- Mo$_3$N$_2$W in #12, biaxially strained by -1% in the (010) plane: r2SCAN longest center-to-vertex distance in the N coordination polyhedron 2.136 Å, ε$_{zz}$ (z normal to the (010) plane) 0.645 %
- AlB$_2$N$_3$ in #8, ε_[001] = -1%, uniaxial: GW (G0W0 from PBE) calculated direct band gap 4.609 eV
- AlAs$_2$Ga$_2$P in #119, biaxially strained by +2% in the (001) plane: HSE06@PBE calculated band-gap energy 1.51 eV
- TaNb3Si2C6 in P3m1: PBE average volume per atom 13.0 Å³/atom
- BiGeS$_4$Sb in #119: PET-OMat-S (machine-learned potential) average volume per atom 24.5 Å³/atom
- lead zirconium oxide (PbZrO$_3$) in #38: PBEsol average volume per atom 14.5 Å³/atom [experiment: volume 14.36 Å³/atom (diffraction)]
- Ti in Im-3m: PBEsol density of states within about 0.2 eV of the Fermi energy 2.150 states/eV per atom, Fermi velocity averaged over the Fermi surface 3.119 10⁵ m/s
- Li$_2$Mg in #227: LDA lowest zone-center optical phonon frequency (negative if imaginary) 99.90 cm-1